Fe5CoRh2 (space group I4/mmm); PET-OMat-S (machine-learned potential); shear modulus (Hill average): 75.08 GPa; Young's modulus (Hill average): 198.3 GPa; highest zone-centre vibration of the computed cell: 296.5 cm⁻¹; energy of mixing from Fe5Rh3 and Fe5Co3 in the Im-3m structure: 15.38 meV/atom; Poisson's ratio (Hill average): 0.321; longitudinal speed of sound in a polycrystal: 5.648 km/s
ordered Zr₀.₈Ti₀.₂In (space group P4/mmm, #123); PET-OMAD-S (machine-learned potential); shear modulus (Hill average): 47.46 GPa; Young's modulus (Hill average): 122.2 GPa; elastic constant C11: 150.4 GPa; elastic constant C12: 56.01 GPa; elastic constant C13: 77.73 GPa; elastic constant C33: 136.6 GPa
zinc diphosphide (ZnP₂) (space group Pna2₁, #33); MACE-MPA-0 (machine-learned potential); shear modulus (Hill average): 32.36 GPa; Young's modulus (Hill average): 84.81 GPa; Poisson's ratio (Hill average): 0.310; longitudinal speed of sound in a polycrystal: 5.780 km/s; transverse speed of sound in a polycrystal: 3.031 km/s; elastic Debye temperature: 371.8 K [experiment: ZnP2 (P41212): shear modulus = 39.3 GPa (single crystal, ultrasonic velocities); ZnP2 (α, P41212): Debye temperature = 465 K]
ordered In₀.₅Ga₀.₅P₀.₅As₀.₅ (space group P222₁, #17); hybrid DFT (HSE06); shear modulus (Hill average): 40.85 GPa; Young's modulus (Hill average): 101.0 GPa; Poisson's ratio (Hill average): 0.237; Vickers hardness (empirical estimate): 6.169 GPa; longitudinal speed of sound in a polycrystal: 4.860 km/s; transverse speed of sound in a polycrystal: 2.854 km/s
RbK3Na2As2 (space group P3m1); PET-OMat-S (machine-learned potential); shear modulus (Hill average): 8.66 GPa; Young's modulus (Hill average): 21.52 GPa; elastic constant C11: 30.31 GPa; elastic constant C12: 10.85 GPa; elastic constant C13: 7.92 GPa; elastic constant C33: 17.09 GPa
Ga₂FeTa₆ (space group P6̄2m, #189); SevenNet-l3i5 (machine-learned potential); shear modulus (Hill average): 44.92 GPa; Young's modulus (Hill average): 123.3 GPa; elastic constant C11: 208.1 GPa; elastic constant C12: 121.6 GPa; elastic constant C13: 143.8 GPa; elastic constant C33: 219.5 GPa
Hg4Zn6SeSTe8 (space group Cm); PET-MAD-S 1.6 (machine-learned potential); shear modulus (Hill average): 18.78 GPa; Young's modulus (Hill average): 49.53 GPa; highest zone-centre vibration of the computed cell: 287.4 cm⁻¹; energy of mixing from Hg2Zn3SeTe4 and Hg2Zn3STe4 in the R3m structure: -0.308 meV/atom; Poisson's ratio (Hill average): 0.319; longitudinal speed of sound in a polycrystal: 3.291 km/s
SrMnNiGe2 (space group I-4m2); PET-OMat-S (machine-learned potential); shear modulus (Hill average): 48.62 GPa; Young's modulus (Hill average): 113.7 GPa; elastic constant C11: 143.5 GPa; elastic constant C12: 14.40 GPa; elastic constant C13: 33.78 GPa; elastic constant C33: 76.63 GPa
BaLaAsSe (space group R3m); hybrid DFT (HSE06); shear modulus (Hill average): 30.96 GPa; Young's modulus (Hill average): 77.14 GPa; elastic constant C11: 90.67 GPa; elastic constant C12: 27.39 GPa; elastic constant C13: 33.80 GPa; elastic constant C33: 83.70 GPa
MoPt3 (space group P63/mmc); MACE-MPA-0 (machine-learned potential); shear modulus (Hill average): 108.6 GPa; Young's modulus (Hill average): 287.1 GPa; elastic constant C11: 438.7 GPa; elastic constant C12: 201.6 GPa; elastic constant C13: 175.5 GPa; elastic constant C33: 438.8 GPa
Ir₃Mn₂CrTi₆ (space group Cmmm, #65); PET-OMat-S (machine-learned potential); shear modulus (Hill average): 93.22 GPa; Young's modulus (Hill average): 241.8 GPa; highest zone-centre vibration of the computed cell: 366.5 cm⁻¹; energy of mixing from Ti6CrMn5 and Ti6CrIr5 in the Cmmm structure: -109.6 meV/atom; Poisson's ratio (Hill average): 0.297; longitudinal speed of sound in a polycrystal: 5.689 km/s
AlW₂V₃ (space group P4/mmm, #123); PET-OMat-S (machine-learned potential); shear modulus (Hill average): 75.82 GPa; Young's modulus (Hill average): 200.8 GPa; elastic constant C11: 305.3 GPa; elastic constant C12: 151.9 GPa; elastic constant C13: 131.6 GPa; elastic constant C33: 278.8 GPa
Cd₃CuSc₃Si₂ (space group P6̄2m, #189); SevenNet-l3i5 (machine-learned potential); shear modulus (Hill average): 31.54 GPa; Young's modulus (Hill average): 85.03 GPa; elastic constant C11: 130.5 GPa; elastic constant C12: 71.80 GPa; elastic constant C13: 79.11 GPa; elastic constant C33: 118.5 GPa
Cd₄Ni₁₆LuY₃ (space group P4̄3m, #215); MACE-MPA-0 (machine-learned potential); shear modulus (Hill average): 57.49 GPa; Young's modulus (Hill average): 149.9 GPa; highest zone-centre vibration of the computed cell: 247.6 cm⁻¹; energy of mixing from YNi4Cd and LuNi4Cd in the F-43m structure: 0.008 meV/atom; Poisson's ratio (Hill average): 0.304; longitudinal speed of sound in a polycrystal: 4.833 km/s
CaThI6 (space group C2/m); MACE-MPA-0+D3(BJ) (machine-learned potential); shear modulus (Hill average): 8.70 GPa; Young's modulus (Hill average): 21.69 GPa; Poisson's ratio (Hill average): 0.247
ordered TiSi₁.₂₅Ge₀.₇₅ (space group Cm, #8); PET-OMat-S (machine-learned potential); shear modulus (Hill average): 76.82 GPa; Young's modulus (Hill average): 189.2 GPa; energy of mixing from TiSi2 and TiGe2 in the Cmcm structure: 21.28 meV/atom; Poisson's ratio (Hill average): 0.231; longitudinal speed of sound in a polycrystal: 6.609 km/s; transverse speed of sound in a polycrystal: 3.907 km/s
ordered PbSe₀.₂₅Te₀.₂₅S₀.₅ (space group Cmmm, #65); DFT (r2SCAN); shear modulus (Hill average): 29.11 GPa; Young's modulus (Hill average): 73.41 GPa; Poisson's ratio (Hill average): 0.261; longitudinal speed of sound in a polycrystal: 3.413 km/s; transverse speed of sound in a polycrystal: 1.941 km/s; elastic Debye temperature: 207.8 K
BaPdAg2In4 (space group R-3m); DFT-PBEsol; shear modulus (Hill average): 19.76 GPa; Young's modulus (Hill average): 53.15 GPa; elastic constant C11: 108.4 GPa; elastic constant C12: 54.21 GPa; elastic constant C13: 35.05 GPa; elastic constant C33: 69.07 GPa
PbNiNa₂O₄ (space group P2/m, #10); MACE-MPA-0 (machine-learned potential); shear modulus (Hill average): 56.22 GPa; Young's modulus (Hill average): 139.7 GPa; Poisson's ratio (Hill average): 0.242
Ir₅V (space group Cmmm, #65); MACE-MPA-0 (machine-learned potential); shear modulus (Hill average): 210.8 GPa; Young's modulus (Hill average): 532.4 GPa; Poisson's ratio (Hill average): 0.263; longitudinal speed of sound in a polycrystal: 5.778 km/s; transverse speed of sound in a polycrystal: 3.277 km/s; elastic Debye temperature: 447.3 K
ZnSc₆Te₂ (space group P6̄2m, #189); PET-OMat-S (machine-learned potential); shear modulus (Hill average): 35.56 GPa; Young's modulus (Hill average): 91.13 GPa; elastic constant C11: 114.6 GPa; elastic constant C12: 54.06 GPa; elastic constant C13: 51.43 GPa; elastic constant C33: 88.32 GPa
NiCo₂Ir₁₂ (space group I4/m, #87); PET-OMat-S (machine-learned potential); shear modulus (Hill average): 177.8 GPa; Young's modulus (Hill average): 444.2 GPa; elastic constant C11: 501.6 GPa; elastic constant C12: 186.7 GPa; elastic constant C13: 204.1 GPa; elastic constant C33: 464.0 GPa
Al₂Ga₂B₂As₅P (space group C2, #5); PET-OMAD-S (machine-learned potential); shear modulus (Hill average): 48.44 GPa; Young's modulus (Hill average): 122.1 GPa; highest zone-centre vibration of the computed cell: 594.7 cm⁻¹; energy of mixing from GaAlBP3 and GaAlBAs3 in the Imm2 structure: 6.872 meV/atom; Poisson's ratio (Hill average): 0.261; Vickers hardness (empirical estimate): 7.314 GPa
PdAu2Al6 (space group Immm); PET-OMat-S (machine-learned potential); shear modulus (Hill average): 15.03 GPa; Young's modulus (Hill average): 43.02 GPa; Poisson's ratio (Hill average): 0.431; longitudinal speed of sound in a polycrystal: 4.290 km/s; transverse speed of sound in a polycrystal: 1.496 km/s; elastic Debye temperature: 192.5 K